How well do first-principles methods describe Li6Zn3(BO3)4 (P-1)?

Volume
- calculated, r²SCAN: 9.95 Å³/atom
- experiment: 10.04 Å³/atom (296 K, diffraction)